crystal	symmetry	case	functional	remark	highest phonon wavenumber at q = 0 (without LO–TO splitting) [cm⁻¹]	measured
TaSiCSn	Pmm2	-	DFT (PBE)	without LO-TO splitting	806	-
δ1-MoN	-	-	DFT (PBEsol)	without LO-TO splitting	509	-
CdGaAlSe4	I-4	on the lattice of ZnGaAlSe4	r2SCAN meta-GGA	without LO-TO splitting	399	-
InAl2P2As	P3m1	+3.38% shear strain between [1-100] and [11-20]	DFT (PBE)	without LO-TO splitting	410	-
ordered InAs0.25Sb0.75	P-4m2	-	DFT (PBEsol)	without LO-TO splitting	195	-
TaMoN2	P-6	-	PET-OMat-S (machine-learned potential)	without LO-TO splitting	669	-
Cd2Hg2S3Te	P3m1	-	DFT (PBE)	without LO-TO splitting	267	-
GaAl2N3	P3m1	+3% uniaxial strain along [0001]	DFT (PBEsol)	without LO-TO splitting	739	-
AgCuI2	P3m1	-	DFT-LDA	without LO-TO splitting	162	-
cassiterite (SnO2)	-	-1.5% uniaxial strain along [001]	revPBE	without LO-TO splitting	678	unstrained SnO2 (rutile, P42/mnm): highest zone-centre phonon 776 cm⁻¹ (single crystal, B2g, Raman)
Ba2TiRuO6	P4/mmm	-	SevenNet-0 (machine-learned potential)	without LO-TO splitting	608	-
Nb3Mn3Al2	R3m	-	PET-OMat-S (machine-learned potential)	without LO-TO splitting	333	-
ordered Si0.125Ge0.875	P3m1	-	r2SCAN meta-GGA	without LO-TO splitting	402	-
CdS	P63mc	on the lattice of CdSe	PET-OMAD-S (machine-learned potential)	without LO-TO splitting	245	CdS (F-43m): highest zone-centre phonon 246 cm⁻¹ (film, 4.1 nm, 100 K, in situ resonant Raman)
ordered InSe0.5S0.5	R3m	-	PBE+D3(BJ)	without LO-TO splitting	264	-
HfSiO4	F-43m	-	DFT (PBE)	without LO-TO splitting	1055	HfSiO4 (I41/amd): highest zone-centre phonon 1018 cm⁻¹ (Raman spectroscopy)
GaAl2	P-3m1	-	DFT (PBE)	without LO-TO splitting	258	-
Sr2TiNbSe6	P4/mmm	-	SevenNet-0 (machine-learned potential)	without LO-TO splitting	192	-
BaAl4	I4/mmm	+3% biaxial strain in the (001) plane	DFT-LDA	without LO-TO splitting	319	-
TiPtSi	F222	-	SevenNet-l3i5 (machine-learned potential)	without LO-TO splitting	311	-
ordered ZnS0.5Se0.5	P-4m2	-1.6% biaxial strain in the (001) plane	DFT (PBEsol)	without LO-TO splitting	294	-
ordered Sc0.6In0.4N	I4/mmm	-2% biaxial strain in the (001) plane	PET-OMat-S (machine-learned potential)	without LO-TO splitting	582	-
NbP	P-6m2	+1% biaxial strain in the (0001) plane	PET-OMAD-S (machine-learned potential)	without LO-TO splitting	360	unstrained NbP (I41md): highest zone-centre phonon 391 cm⁻¹ (single crystal, Raman at room temperature)
TiS2	P-3m1	+3% biaxial strain in the (0001) plane, other dimensions held	PBE+D3(BJ)	without LO-TO splitting	353	-